Simulation summary

| Crystal | Space group | Case | observed | Theory | Result |
|---|---|---|---|---|---|
| CoPtSi | P63/mmc | - | - | SevenNet-l3i5 (machine-learned potential) | mean atomic volume 12.6 Å3/atom |
| GeC | P63/mmc | - | - | SCAN | calculated lowest direct bandgap 1.483 eV |
| ZrHf2SSe5 | P3m1 | under biaxial strain of +0.5% in the (0001) plane | - | PBE+D3(BJ) | lattice parameter a 3.725 Å; lattice constant c 18.00 Å; ρ 6.721 g/cc; mean nearest-neighbor separation 2.648 Å; smallest first-neighbour distance of selenium 2.668 Å; longest Se bond length in the first coordination shell 2.700 Å |
| Sn3SiO8 | R-3 | - | - | mBJ | harmonic mean of the directional hole effective masses 2.463 m_0 |
| BiNbNa2O6 | R-3 | - | - | MACE-MPA-0 (machine-learned potential) | softest optical mode frequency at q = 0 (negative if unstable) -27.78 cm^-1 |
| Zn2MgO3 | P3m1 | under biaxial strain of -3% in the (0001) plane | - | rigid-ion Morse (force field) | softest optical mode frequency at q = 0 (negative if unstable) 47.00 cm^-1 |
| LiZnP | F-43m | +0.75% uniaxial strain along [110] | unstrained LiZnP (F-43m): volume 16.08 Å³/atom (diffraction) | SCAN | mean atomic volume 15.5 Å3/atom |
| B3NP2 | Imm2 | - | - | DFT-PBEsol | effective mass of electrons 0.38 m_0 |